DFT results

* triclinic SrCaYBiO6 in P-1: HSE06 calculated band gap 3.9 eV
* orthorhombic Cs2Pd3S4 in Fmmm: HSE06 calculated band gap 2.4 eV
* tetragonal GdCo2B2C in I4/mmm: r2SCAN calculated band gap 0.0 eV
* monoclinic CaLaZnNbO6 in Pc, no spin: r2SCAN calculated band gap 3.8 eV
* monoclinic Zn(BF4)F in C2/c: HSE06 calculated band gap 7.8 eV
* orthorhombic Zr3Sb2Se in Immm: r2SCAN calculated band gap 0.0 eV
* orthorhombic Bi2MgO5 in Pbca: HSE06 calculated band gap 1.8 eV
* orthorhombic AgBiS in Pnma: HSE06 calculated band gap 0.6 eV
* monoclinic Ga2Al4O9 in C2/m: HSE06 calculated band gap 5.5 eV
* rhombohedral ZnAlAsSe in R3m: G0W0 with spin-orbit coupling calculated band gap 2.8 eV
* stannite-type Cu2HgSnTe4: r2SCAN calculated band gap 0.0 eV
* cubic CeRu4P12 in Im-3: HSE06 calculated band gap 0.3 eV [measured: band gap = 0.08 eV (filled skutterudite, NMR)]
* Cu2InGaTe4 in I-4: HSE06+D3 calculated band gap 1.4 eV [measured: Cu2InGaTe4 (alloy, I-42d): band gap = 1.27 eV (film, optical absorption)]
* tetragonal Sn5SbTe4 in I4/mmm: r²SCAN+rVV10 calculated band gap 0.0 eV
* Rb24La7BiSb16O48 in P-3m1: HSE06 calculated band gap 3.8 eV
* CaMg3Cd12Te16 in I-43m: HSEsol calculated band gap 1.9 eV